Compound	Space group	System	Method	Remark	Result	experiment
Sc₂GaN₃	C2/m, no. 12	-3% uniaxial strain parallel to [100]	GGA-PBE	-	maximum distance from Ga to its first-shell neighbors 2.337 angstrom; average transverse strain 0.749 %	-
Cd2Hg2SeTe3	Pmm2	-	GGA-PBE	-	cell volume per atom 34.9 Å3/atom	-
ZrSiO₄	P2, no. 3	-	GGA-PBEsol	-	cell volume per atom 16.9 Å3/atom	ZrSiO4 (I41/amd): volume = 10.99 Å³/atom (diffraction)
Pt₄SSe₃Te₄	P3m1, no. 156	+1% uniaxial strain parallel to [0001]	PBE+D3(BJ)	-	DOS near EF (about ±0.4 eV) 0.352 states/eV per atom	-
MgAl	R3̄m, no. 166	-	GGA-PBE	-	cell volume per atom 19.5 Å3/atom	-
BaCd2Sb2	P-3m1	-	GGA-PBE	doubtful	DOS near EF (about ±0.2 eV) 0.042 states/eV per atom	-
C5SiN8	R-3m	-	MACE-MPA-0+D3(BJ) (machine-learned potential)	-	isotropic shear modulus μ (Hill approximation) 149.5 GPa; VRH-averaged elastic modulus E 385.8 GPa; elastic constant C11 662.1 GPa; elastic constant C12 379.9 GPa; elastic constant C13 67.51 GPa; elastic constant C33 518.2 GPa	-
LiAsSe2	P4/mmm	-	PET-OMAD-S (machine-learned potential)	-	total energy with respect to the Cc structure 81.91 meV atom⁻¹	-
HfTaVN3	P3m1	-	r²SCAN	-	DOS near EF (about ±0.2 eV) 0.554 states/eV per atom	-
KNbO3	Pm-3m	-	GGA-PBEsol	-	calculated bandgap energy 1.39 eV	-
Sn3Ge3N8	C2	+0.5% uniaxial strain along [100]	HSE06@PBE	-	calculated direct band gap 1.875 eV	-
ordered Sn₀.₇₅Si₀.₂₅C	P4̄3m, no. 215	+0.8% equibiaxial strain in (001)	LAK	-	cell volume per atom 14.9 Å3/atom	-
MoWCr2N2	P4mm	-	r²SCAN	doubtful: it includes the strain energy of another functional's geometry	E_form -0.21 eV atom⁻¹	-
ReVS₂Se₂	P3m1, no. 156	at 1.5 GPa	WC	-	calculated bandgap energy 0.00 eV	-
ordered Ge₀.₅Si₀.₅C	R3m, no. 160	-	PET-OMAD-S (machine-learned potential)	-	cell volume per atom 11.1 Å3/atom	-
GaAlO₃	R3c, no. 161	-	GGA-PBEsol	-	D_calc 5.273 g/cm³; avg. NN distance rNN 1.885 angstrom; a-axis lattice constant 4.890 angstrom; cell parameter along the c axis 13.20 angstrom; average distance from the Ga site to its 6 nearest neighbors 2.005 angstrom	-